DFT results

Formula  Symmetry  Theory  Average volume per atom [Å3/atom]  measured
GdAgHg4Cd6Te6Se6  P1  r²SCAN+rVV10  31.7  -
VSi2O6  C2  r²SCAN+U  13.9  -
Fe5Si3  P63/mcm  r²SCAN  11.4  volume = 11.58 Å³/atom (diffraction)
Li2Ni12As7  P-6  r²SCAN+rVV10  12.8  -
LiCaB9  C2/m  r²SCAN  9.8  -
In8Al8SbAs15  P222_1  r²SCAN+rVV10  25.6  -
beta-tantalum metal  P4_2/mnm  r²SCAN  18.4  Ta (P-421m): volume = 18.44 Å³/atom (295 K, diffraction)
BaCoO2  P3_121  r²SCAN+U  16.8  volume = 16.62 Å³/atom (diffraction)
K3Sr2Ca2Bi3F20  Cmmm  r²SCAN  15.6  -
Y7Ge6Se20  P2/m  r²SCAN+rVV10  27.5  -
MgTiO2  P-6m2  r²SCAN  9.5  -
wolframite-type gallium tantalate  -  r²SCAN  10.6  -
LiScZr11O23  P1  r²SCAN  11.8  -
δ-molybdenum monocarbide  -  r²SCAN  10.4  -
Ce2CuGa3  P6/mmm  r²SCAN  22.2  -
TiSi2N4  P-3m1  HSE06  10.9  -